Simulation summary

Crystal  Space group  Case  observed  Method  Remark  Result
ordered Mg0.5Zn0.5SnO3  R3, No. 146  (11-20) in-plane biaxial strain of +1%  -  rigid-ion Morse (force field)  -  energy difference ΔE with respect to the unstrained lattice 1.798 meV/atom; direction-averaged in-plane stress σ_ip (positive for tension) 2.477 GPa
Mn2AuZn  P4/mmm  +2% uniaxial strain along [110]  -  DFT (LDA)  -  magnetization M 0.00 μ_B/atom
Ni3TeO6  R3  -  optical gap = 2.6 eV (roughly, the onset of strong interband transitions, at 4.2 and 300 K, from optical transmittance, on a single crystal)  DFT-r2SCAN  -  calculated bandgap energy 0.94 eV
La3ScO6  R-3, No. 148  -  -  DFT-HSE06  -  calculated min. direct gap 5.615 eV
Co3NiSi8  Pm-3m, No. 221  uniaxially strained by +2.4% along [001], zero transverse strain  -  DFT-PBE  -  density of electronic states g(E) within roughly 0.4 eV on either side of the Fermi level 0.317 states/eV per atom; energy difference ΔE with respect to the unstrained lattice 4.653 meV/atom; σ (uniaxial, tension positive) 4.957 GPa
B8N6PAs  Pmm2  -  -  PET-MAD-S 1.6+D3(BJ) (machine-learned potential)  -  E_form -0.44 eV/atom
W2N (ditungsten nitride)  P-31m, No. 162  -  W2N (cubic, Fm-3m): density = 17.8 g/cm³ (298 K)  DFT-PBE  -  crystal density 16.93 g cm⁻³; mean NN distance 2.083 Å; lattice parameter a 5.181 Å; lattice constant c 4.831 Å; mean distance d_avg of the 3 nearest atoms from the W site 2.108 Å
Pd2PSb2Cl  P21, No. 4  -  -  DFT-PBEsol  -  E_form -0.38 eV/atom
Co3Ag2Cu  P3m1, No. 156  -  -  MACE-MPA-0 (machine-learned potential)  -  elastic stiffness coefficient c44 33.44 GPa; ν (Hill average) 0.333; polycrystalline longitudinal sound velocity 4.557 km s⁻¹; transverse wave speed c_T in a polycrystalline solid 2.282 km s⁻¹; Debye temperature from elastic constants 318.5 K
Li4TiCO6  C2, No. 5  ε_biax = -3% in the (001) plane, all other strains zero  -  DFT-PBEsol  doubtful  conduction-band effective mass 2.41 m0
cubic titanium disulphide  -  (001) in-plane biaxial strain of +2.25%  -  PET-OMAD-S+D3(BJ) (machine-learned potential)  without LO-TO splitting  highest-frequency Γ mode without LO–TO splitting 380 cm⁻¹
SiGe  Pmma  +2.4% biaxial strain in the (100) plane, other dimensions held  -  DFT-PBEsol  -  lowest q = 0 optical phonon frequency ν_opt (minus sign if imaginary) 100.6 cm⁻¹
Pt3TeS2Se3  -  two-dimensional structure, isotropic in-plane strain of -2%  -  PBE0@PBE  -  calculated bandgap energy 2.40 eV
BaPd2Sb2  P4/mmm, No. 123  at the lattice parameters of BaPd2As2  -  DFT-PBEsol  without LO-TO splitting  highest-frequency Γ mode without LO–TO splitting 260 cm⁻¹
Mo2SSe3  P3m1  +3% biaxial strain in the (0001) plane  -  rev-vdW-DF2  -  energy difference ΔE with respect to the unstrained lattice 23.10 meV/atom; direction-averaged in-plane stress σ_ip (positive for tension) 6.106 GPa
TiTaO4  R-3m, No. 166  -  -  DFT-PBE  -  density of electronic states g(E) within roughly 0.2 eV on either side of the Fermi level 0.711 states/eV per atom; spin polarization around the Fermi energy 95.61 %; highest spin moment of any atom 0.807 μB
In2NTe  R-3m, No. 166  -  -  PET-OMat-S (machine-learned potential)  -  V/N 20.9 A^3/atom
Cu3PS4 (copper(I) tetrathiophosphate)  Pc, No. 7  -  -  DFT-PBEsol  -  crystal density 4.150 g cm⁻³; mean NN distance 2.162 Å; lattice parameter a 5.962 Å; b-axis length 7.013 Å; lattice constant c 6.707 Å; lattice angle β of the conventional cell 93.21 °
Pb3SiGe4  P3m1, No. 156  +0.75% [1-100] uniaxial strain  -  DFT-PBEsol  -  lattice parameter a 4.339 Å; lattice constant c 14.20 Å; crystal density 6.779 g cm⁻³; mean NN distance 2.571 Å; shortest Ge nearest-neighbour distance 2.445 Å; longest Ge bond length in the first coordination shell 2.695 Å
Sc5AlN6  P-6m2, No. 187  -  -  r2SCAN+rVV10  -  V/N 12.8 A^3/atom
NiSi (nickel monosilicide)  Pmmn, No. 59  (001) in-plane biaxial strain of +0.75%  -  DFT-r2SCAN  -  density of electronic states g(E) within roughly 0.2 eV on either side of the Fermi level 0.274 states/eV per atom; avg. Fermi velocity v_F 6.007 10⁵ m/s
OsIrGe  P4/nmm, No. 129  -  -  DFT-PBE  doubtful: it includes the strain energy of another functional's geometry  E_form 0.29 eV/atom
AgH4BiO4  P2/m, No. 10  -  -  PBE0@PBE  -  calculated min. direct gap 3.511 eV
θ-Al2Cu  I4/mcm  -  -  r2SCAN+D4  -  density of electronic states g(E) within roughly 0.2 eV on either side of the Fermi level 0.317 states/eV per atom
Na6Sn2S7  C2/c  -2.25% biaxial strain in the (100) plane  -  DFT-PBE  -  energy difference ΔE with respect to the unstrained lattice 2.493 meV/atom; direction-averaged in-plane stress σ_ip (positive for tension) -0.701 GPa
ordered Sr0.5Ca0.5F2  P4/nmm, No. 129  -  -  vdW-DF-cx  without LO-TO splitting  highest-frequency Γ mode without LO–TO splitting 409 cm⁻¹
TlO4I  F-43m  -  -  SevenNet-l3i5 (machine-learned potential)  -  lowest q = 0 optical phonon frequency ν_opt (minus sign if imaginary) -122.8 cm⁻¹
CdHgZnS3  Imm2, No. 44  +6.75% shear deformation between [001] and [100]  -  DFT (LDA)  -  conduction-band effective mass 0.08 m0
Zr6CN3  R3  +0.75% uniaxial strain along [0001]  -  DFT-r2SCAN  -  calculated bandgap energy 0.00 eV
BaPbFe4O8  Imm2, No. 44  -  -  PBE+U  -  magnetization M 0.00 μ_B/atom
NbSe2 (niobium(IV) selenide)  -  two-dimensional structure, isotropic in-plane strain of -2.4%  -  DFT-PBE  -  density of electronic states g(E) within roughly 0.2 eV on either side of the Fermi level 0.869 states/eV per atom; energy difference ΔE with respect to the unstrained lattice 15.56 meV/atom; average in-plane stress (tensile positive) -3.130 N/m
Sn2CO2  I-4m2  -  -  MACE-MPA-0+D3(BJ) (machine-learned potential)  -  lowest q = 0 optical phonon frequency ν_opt (minus sign if imaginary) 98.54 cm⁻¹